Q: What does DFT (r2SCAN) give for TaNb2WO8 (P-1)?
A: The V/N is 11.6 A^3/atom.

Task: estimate the DFT-PBE result for Hf2ZrNbO8 (C222).
Answer: V/N 14.1 A^3/atom

Q: What does GFN1-xTB (tight binding) give for InGa3P3Sb (P1)?
A: The V/N is 24.3 A^3/atom.

In the lab, InP (F-43m) shows a volume of 25.27 Å³/atom (diffraction).
Task: estimate the PET-OMAD-S (machine-learned potential) result for zinc-blende InP.
Answer: V/N 25.4 A^3/atom

Measurements on Pd (Fm-3m) find a volume of 14.75 Å³/atom (diffraction).
Task: estimate the PET-OMat-S (machine-learned potential) result for hcp Pd.
Answer: V/N 15.4 A^3/atom

Task: estimate the DFT-PBE result for Mn3Al (Fm-3m) (remark: not the ground state; doubtful: the run may have ended in a false, metastable or unconverged electronic or spin state).
Answer: V/N 11.6 A^3/atom

Q: What does MACE-MPA-0 (machine-learned potential) give for Ga4AlSb5 (Imm2)?
A: The V/N is 29.8 A^3/atom.

Task: estimate the DFT (LDA) result for BSbO4 (I-4).
Answer: V/N 12.6 A^3/atom

Task: estimate the PW91 result for Zr2Si3Ge (Pm).
Answer: V/N 17.4 A^3/atom

Q: What does DFT-PBE give for Sn3SiC4 (P-43m)?
A: The V/N is 14.7 A^3/atom.

Task: estimate the PET-OMat-S (machine-learned potential) result for B8As4Bi3Sb (I-4m2).
Answer: V/N 17.0 A^3/atom

Measurements on CsCdBr3 (Pm-3m) find a volume of 30.28 Å³/atom (diffraction).
Task: estimate the PBE+D3(BJ) result for cubic perovskite CsCdBr3 (Pm-3m).
Answer: V/N 34.1 A^3/atom

Task: estimate the SevenNet-l3i5 (machine-learned potential) result for Ti2SnO6 (C222).
Answer: V/N 21.6 A^3/atom

In experiments on InSb (F-43m), the volume is 34.12 Å³/atom (diffraction).
Q: What does DFT-PBEsol give for zinc-blende InSb (F-43m)?
A: The V/N is 34.3 A^3/atom.

Experimentally, GeO2 (P42/mnm) has a volume of 9.20 Å³/atom (diffraction).
Q: What does DFT-PBEsol give for beta-quartz GeO2 (P6_222)?
A: The V/N is 16.4 A^3/atom.

Q: What does MACE-MPA-0 (machine-learned potential) give for Sr2NbTiO6 (P4/mmm)?
A: The V/N is 13.0 A^3/atom.